crystal; space group; system; observed; method; remark; result
ordered Cd0.2Hg0.4Zn0.4S; R3m; -; -; Stillinger-Weber (force field); -; lowest zone-center optical phonon frequency (negative if imaginary) 38.79 cm⁻¹
ordered PbGe0.25Sn0.75; Amm2; -; -; DFT (r2SCAN); -; "lattice parameter a 4.702 Å; lattice parameter b 9.325 Å; unit cell dimension c 13.46 Å; ρ_calc 7.076 g/cc; average nearest-neighbor distance 2.822 Å; shortest Pb–X distance (X in the first shell) 2.820 Å"
ordered Sr2PCl0.5Br0.5; P2/m; -; -; DFT (LDA); -; direction-averaged hole mass m_h (harmonic mean) 0.692 m₀
Mg2CdZnO4; R3m; -; -; MACE-MPA-0 (machine-learned potential); -; bulk modulus 149 GPa
NiAs-type SnCu; P63/mmc; +2.4% biaxial strain in the (10-10) plane, other dimensions held; -; DFT-PBEsol; -; "density of states within about 0.2 eV of the Fermi energy 0.343 states/eV per atom; mean Fermi velocity ⟨v_F⟩ 11.38 10⁵ m/s; strain-induced change in total energy 12.92 meV/atom; avg. in-plane stress (+ = tension) 4.442 GPa"
Ta3W2; I4/mmm; -; -; r2SCAN+SOC; doubtful: it includes the strain energy of another functional's geometry; formation energy -0.07 eV per atom
Cs5AgCl4; I4/mmm; -; -; PET-MAD-S 1.6 (machine-learned potential); -; mean atomic volume 44.2 A^3/atom
LaIrPt; Imma; -; -; SevenNet-l3i5 (machine-learned potential); -; mean atomic volume 19.7 A^3/atom
TiPdAl; P63/mmc; -; -; hybrid DFT (HSE06); -; density of states within about 0.2 eV of the Fermi energy 0.487 states/eV per atom
CoSi2Al6; P-62m; -; -; DFT (LDA); -; formation energy -0.21 eV per atom
CuInAl3GaO8; R3m; biaxial ε_∥ = -0.5%, (0001) plane; -; hybrid DFT (HSE06); -; "calculated lowest direct bandgap 1.506 eV; strain-induced change in total energy 0.544 meV/atom; avg. in-plane stress (+ = tension) -1.730 GPa"
PdSe2F; C222_1; uniaxial strain ∥ [100]: +1%; -; DFT (r2SCAN); -; calculated band-gap energy 0.00 eV
MgYAlPb2; P3m1; -; -; DFT-PBEsol; -; mean atomic volume 26.7 A^3/atom
ordered Pb2Cd0.5Hg0.5S2Se; P1; -; -; MS1; -; electron effective mass 0.27 m₀
LiZrIrNi; F-43m; -; -; r2SCAN-L; -; formation energy -0.47 eV per atom
ZrRuSi2; R-3m; -; -; DFT (r2SCAN); -; formation energy -0.72 eV per atom
Zn2AuCu; P4/mmm; -; -; rev-vdW-DF2; doubtful: it includes the strain energy of another functional's geometry; formation energy -0.14 eV per atom
MgCuF4; P21/c; -; -; DFT-PBEsol; doubtful; direction-averaged hole mass m_h (harmonic mean) 7.832 m₀
Sc2O2Se; P-3m1; uniaxial strain ∥ [0001]: -1%; -; DFT (r2SCAN); -; lowest zone-center optical phonon frequency (negative if imaginary) 154.3 cm⁻¹
rhombohedral perovskite potassium niobate; -; biaxial ε_∥ = +2.4%, (11-20) plane; unstrained KNbO3 (P4mm): volume = 12.98 Å³/atom (diffraction); PET-OMat-S+D3(BJ) (machine-learned potential); -; mean atomic volume 13.8 A^3/atom
SnGe5; P3m1; -; -; OFR2; doubtful: it includes the strain energy of another functional's geometry; formation energy 0.04 eV per atom
BaZnAlSi2; I-4m2; -; -; DFT (r2SCAN); -; "lattice parameter a 4.524 Å; unit cell dimension c 10.23 Å; ρ_calc 4.534 g/cc; average nearest-neighbor distance 2.739 Å"
Sc3In3Al2N8; P2/m; -3% uniaxial strain along [010], other dimensions held; -; DFT-PBEsol; -; "lowest zone-center optical phonon frequency (negative if imaginary) 128.0 cm⁻¹; orientationally averaged electronic relative permittivity ε_r,∞ 8.339; long-wavelength index of refraction (isotropic average) 2.888"
Sr4Zr3PbO12; Im-3m; -; -; WC; -; mean atomic volume 14.2 A^3/atom
ordered HfS1.5Se0.5; Pm; biaxial ε_∥ = -2.25%, (100) plane; -; HSE06+D3; without LO-TO splitting; highest Γ-point phonon frequency 339 cm⁻¹
TiV2C; Cmcm; -; -; DFT (r2SCAN); -; "electron-phonon mass enhancement parameter λ 0.533; 300 K electron mean free path 3.273 nm"
Sc2ZrAuCu2Al3; Amm2; -; -; DFT-PBEsol; -; mean atomic volume 17.0 A^3/atom
Ni2In; Fd-3m; lattice parameters set to Cu2In values; -; DFT (r2SCAN); -; "average nearest-neighbor distance 2.638 Å; mean distance d_avg of the 6 nearest atoms from the Ni site 2.495 Å"
Y6InBiO2; Fm-3m; -; -; DFT (r2SCAN); -; "lattice parameter a 9.573 Å; ρ_calc 6.733 g/cc; average nearest-neighbor distance 2.591 Å; average distance between O and its 6 nearest neighbours 2.393 Å"
Ba3Lu4O9; R3; +1.5% [1-100]/[0001] shear strain; unstrained Ba3Lu4O9 (R3): band gap = 5.64 eV (powder, diffuse reflectance); hybrid DFT (HSE06); -; calculated lowest direct bandgap 4.999 eV
Co2Ge2STe3; R3m; -; -; DFT (r2SCAN); -; mean atomic volume 22.4 A^3/atom
tetragonal PWO; -; -; formation enthalpy = -1121 kJ/mol, or -1.9369 eV/atom (298 K); hybrid DFT (HSE06); -; formation energy -1.89 eV per atom